DFT results

- UCd$_2$P$_2$O$_{10}$ (space group C2/m): PET-OMat-S (machine-learned potential) G$_{VRH}$ 34.60 GPa, polycrystalline Young's modulus (Hill) 89.57 GPa, ν$_H$ 0.294, longitudinal sound velocity v$_l$ (polycrystalline) 4.831 km s⁻¹, shear sound speed (polycrystalline) 2.609 km s⁻¹, θ$_D$ from elastic constants 352.2 K
- Fr$_2$HfF$_6$ (space group P-3m1): PET-MAD-S 1.6 (machine-learned potential) B$_0$ 19 GPa
- SrMgZnSi2 (space group P42/mmc): PBEsol V/N 20 Å^3/atom
- AlGaS$_3$ (space group Pmm2), using the AlGaSe$_3$ cell parameters: r2SCAN directionally averaged hole effective mass (harmonic mean) 1.324 m₀
- EuMg$_5$ (space group F-43m): HSE06 V/N 27 Å^3/atom [lab value: EuMg5 (P63/mmc): volume 28.07 Å³/atom (diffraction)]
- RbAgSiBr$_6$ (space group P312): SevenNet-0+D3(BJ) (machine-learned potential) (remark: without LO-TO splitting) highest optical phonon frequency at Γ 380 cm⁻¹
- Sr2CaIrS6 (space group P21/c): PET-OMat-S (machine-learned potential) V/N 23 Å^3/atom
- RhSeSO$_8$ (space group Cm): r2SCAN+D3(BJ) reflectance R at λ = 589 nm 11.91 %, index of refraction at 589 nm 2.040, imaginary part of the refractive index at 589 nm 0.144, index of refraction at 193 nm 1.449, imaginary part of the refractive index at 193 nm 0.794
- CoPtPd2Si5 (space group P3m1), +3% uniaxial strain along [0001], other dimensions held: PBEsol density of states within about 0.2 eV of the Fermi energy 0.371 states/eV per atom, E(ε) − E(0) 7.897 meV/atom, uniaxial stress (tension positive) 5.707 GPa
- ordered Mg$_{0.5}$Zn$_{0.5}$Se (space group R3m): LDA average electron effective mass 0.13 m₀
- Sn3FeNi12 (space group P4/mmm): MACE-MPA-0 (machine-learned potential) V/N 12 Å^3/atom
- Ba3CaTi4O10 (space group I4/mmm), on the lattice of Ba3EuTi4O10: r2SCAN (remark: doubtful: the cells may be in different spin or electronic states, so their differences needn't come from the stated change) B$_0$ 129 GPa